Calculated properties

rVV10 gives SrIn2I4 [C2/m] (-0.8% biaxial strain in the (010) plane) (remark: without LO-TO splitting) a highest-frequency Γ mode without LO–TO splitting of 132 cm^-1. DFT-PBEsol gives Ba3Br2H6Sr [Cm] a relative permittivity εr (electronic contribution, averaged over directions) of 4.566 and a mean long-wavelength refractive index of 2.137. HSE06+BSE gives NaCl-type strontium oxide (uniaxial strain ε = -1.6% along [111]) an index of refraction at 589 nm (excitons included) of 2.078. Experiment gives unstrained SrO (Fm-3m) a refractive index of 1.87 (at 589.3 nm, 293 K). DFT (LDA) predicts that RuTeZr [F-43m] (uniaxial strain ε = +0.8% along [111]) has a theoretical band-gap energy of 1.08 eV. DFT-r2SCAN gives AgAuPt2Zr8 [I4/mmm] (biaxially strained by -0.8% in the (100) plane) a volume per atom of 20.5 Å3/atom. rVV10 gives carbon dioxide (CO2) [Pa-3] (at 4 gigapascals) (remark: without LO-TO splitting) a highest-frequency Γ mode without LO–TO splitting of 2319 cm^-1. As measured, CO2 (alpha-CO2 (cubic), Pa-3) has a highest zone-centre phonon of 2344 cm⁻¹ (film, 65 K, infrared transmission spectroscopy). SevenNet-l3i5 (machine-learned potential) gives CuInTi [P63/mmc] a G_Hill of 33.07 GPa, a Hill Young's modulus EH of 90.44 GPa, a Poisson's ratio νH in the Hill approximation of 0.367, a polycrystalline longitudinal elastic wave velocity vl of 4.602 km s⁻¹, an isotropic aggregate VS of 2.108 km s⁻¹ and a θD^el of 276.0 K. DFT-PBEsol gives AgScSe2 [R3m] (under uniaxial strain of +3% in the [0001] direction, other dimensions fixed) (remark: without LO-TO splitting) a highest-frequency Γ mode without LO–TO splitting of 271 cm^-1. r2SCAN+D3(BJ) predicts that Ga8Se7Te [P3m1] (uniaxial strain ε = -0.75% along [11-20]) has a lowest optical-branch frequency at the BZ center (negative for an imaginary mode) of 11.78 cm^-1. DFT-r2SCAN gives MgS4Se4Zn7 [P3m1] a lowest optical-branch frequency at the BZ center (negative for an imaginary mode) of 27.17 cm^-1, an isotropic average of the lattice thermal conductivity tensor at 300 K of 10.95 W/mK, an in-plane (⊥ c) lattice thermal conductivity at 300 K of 12.30 W/mK, a κL along the c axis at 300 K of 8.226 W/mK and a mean phonon thermal conductivity κph at 300 K, excluding phonon-isotope scattering of 11.40 W/mK. DFT-PBEsol predicts that Ir2NbW [Pmmm] has an electron-phonon resistivity at 300 K of 9.8 μΩ-cm. DFT-PBEsol gives LaLuV2O8 [I-4m2] a static k value of 13.1.